Crystal, Symmetry, Case, Theory, Remark, Result, expt.
rhombohedral ordered Hf0.4Zr0.2Ti0.4N, "R3m, #160", "biaxial ε_∥ = +0.75%, (0001) plane", DFT-LDA, -, length of lattice vector a 3.115 Å; unit-cell parameter c 37.55 Å; mass per unit volume 9.693 g/cm^3; average nearest-neighbor distance ⟨d_NN⟩ 2.177 Å; shortest Hf–neighbor distance in the first coordination shell 2.201 Å; maximum distance from Hf to its first-shell neighbors 2.231 Å, -
PdCoSi4, P4/mmm, -, GGA-PBEsol, -, lowest q = 0 optical phonon frequency ν_opt (minus sign if imaginary) 146.9 cm^-1, -
monoclinic CoCu2Ni, "Cm, #8", -, GGA-PBEsol, -, net spin moment 0.52 μB per atom, -
alpha-NiS, "P63/mmc, #194", uniaxial strain ε = +2% along [1-100], SevenNet-l3i5 (machine-learned potential), -, average volume per atom 13.3 Å³/atom, "unstrained NiS (P63/mmc): volume 13.71 Å³/atom (300 K, diffraction)"
orthorhombic CdSnMg2O4, "Imm2, #44", -, GGA-PBEsol, -, average volume per atom 16.0 Å³/atom, -
monoclinic ZnCd2WN4, "Pc, #7", -, GGA-PBEsol, -, calculated minimum vertical band gap 1.600 eV, -
rhombohedral Ti4Y2O9, "R3, #146", -, GGA-PBEsol, -, formation energy per atom -3.08 eV/atom, -
InBP2, R3m, "+2% biaxial strain in the (0001) plane, other dimensions held", PBE+D3, -, energy difference ΔE with respect to the unstrained lattice 6.965 meV per atom; direction-averaged in-plane stress σ_ip (positive for tension) 3.113 GPa, -
cubic BaTiO3, "Pm-3m, #221", at the lattice parameters of SrTiO3, r2SCAN meta-GGA, -, effective mass of electrons 0.60 m0, BaTiO3 (P4mm): electron mass 6.5 m_e (n-type)
6H-Ba4Ta2O9, "P63/m, #176", "biaxial ε_∥ = +2.4%, (0001) plane", GGA-PBEsol, -, lowest q = 0 optical phonon frequency ν_opt (minus sign if imaginary) 31.99 cm^-1, -
MgZnIn4O8, F-43m, -, SevenNet-l3i5 (machine-learned potential), -, formation energy per atom -1.70 eV/atom, -
tetragonal MnPtFe6, "P4/mmm, #123", -, MACE-MPA-0 (machine-learned potential), -, bulk elastic modulus 131 GPa, -
trigonal GePbCSn, "P3m1, #156", -, DFT-LDA, -, calculated VBM–CBM gap 0.00 eV, -
trigonal Co2Ni2CuPd, "P3m1, #156", uniaxial strain ε = +1% along [0001], EAM (force field), -, energy difference ΔE with respect to the unstrained lattice 0.848 meV per atom; axial stress under uniaxial loading (tensile positive) 2.264 GPa, -
orthorhombic Ga3PAsSb, "Imm2, #44", "biaxial ε_∥ = +0.5%, (001) plane", GGA-PBEsol, -, maximum distance from Ga to its first-shell neighbors 2.594 Å; strain along the (001) plane normal -0.452 %, -
AsSbSeTe2, -, 2D slab, GGA-PBEsol, doubtful, ionization potential (IP) 4.68 eV, -
K4P3Br3, Cm, at 4.5 GPa, GGA-PBE, -, average volume per atom 28.3 Å³/atom, -
monoclinic ordered Sc0.375In0.25Al0.375N, "C2/m, #12", "C2/m ordering, 33% unlike pairs", HSEsol, -, calculated VBM–CBM gap 2.33 eV, -
HfZrSi2O8, I-4m2, -2% biaxial strain in the (110) plane, GGA-PBEsol, doubtful, energy difference ΔE with respect to the unstrained lattice 9.458 meV per atom, -
tetragonal SrMnBi2, "I-4m2, #119", "[110] axis strained by +2.25%, remaining dimensions unchanged", r2SCAN meta-GGA, -, maximum local spin moment 4.112 Bohr magnetons, "unstrained SrMnBi2 (I4/mmm): ordered moment 3.75 μB (single crystal, for Mn, 10 K, single-crystal neutron diffraction)"
trigonal Ga2InAsSb2, "P3m1, #156", -, AM05, doubtful: it includes the strain energy of another functional's geometry, formation energy per atom -0.12 eV/atom, -
trigonal ordered Mg0.5Zn0.5S0.75Se0.25, "P3m1, #156", -, GGA-PBEsol, -, effective mass of electrons 0.19 m0, -
rock-salt ScN, Fm-3m, -, DFT-LDA, -, electronic DOS in a window of about ±0.2 eV centered on the Fermi energy 0.035 states/eV per atom; arithmetic mean of the Voigt and Reuss shear moduli 172.2 GPa; VRH-averaged elastic modulus E 409.8 GPa; single-crystal elastic constant C11 445.8 GPa; single-crystal elastic constant C12 107.9 GPa; single-crystal elastic constant C44 174.3 GPa, -
rhombohedral PbCdSe2, "R-3m, #166", "(0001) biaxial strain, ε_∥ = +3%, ε_⊥ = 0", r2SCAN meta-GGA, -, calculated minimum vertical band gap 0.894 eV, -
monoclinic TaWS4, "Cm, #8", uniaxial strain ε = +1.2% along [100], GGA-PBE, "doubtful: the average over energy may be far from the value at the Fermi level itself, and can even change the other way", electronic DOS in a window of about ±0.4 eV centered on the Fermi energy 0.317 states/eV per atom, -
WMoSe4, P-6m2, +1.2% biaxial strain in the (0001) plane, GFN1-xTB (tight binding), -, energy difference ΔE with respect to the unstrained lattice 3.020 meV per atom; direction-averaged in-plane stress σ_ip (positive for tension) 2.031 GPa, -
cubic Si3As4, "P-43m, #215", -, DFT-LDA, -, calculated VBM–CBM gap 0.20 eV, -
HfO2, P42/nmc, -, GGA-PBEsol, -, relative energy (fluorite-type polymorph taken as zero) -23.00 meV per atom, -
cubic CaHfO3, -, -, GGA-PBE, -, effective mass of electrons 0.52 m0, -
Ni, Fm-3m, +0.75% biaxial strain in the (001) plane, SevenNet-0 (machine-learned potential), -, average volume per atom 10.8 Å³/atom, unstrained Ni (Fm-3m): volume 10.94 Å³/atom (diffraction)
TiTaCN, R3m, -, GGA-PBEsol, -, electronic DOS in a window of about ±0.2 eV centered on the Fermi energy 0.315 states/eV per atom; average v_F 7.088 10⁵ m/s, -
monoclinic EuCaMn4P4, "P2/m, #10", "biaxial ε_∥ = +1.6%, (001) plane", GGA-PBE, doubtful, electronic DOS in a window of about ±0.2 eV centered on the Fermi energy 0.736 states/eV per atom; spin polarisation near the Fermi level 19.51 %, -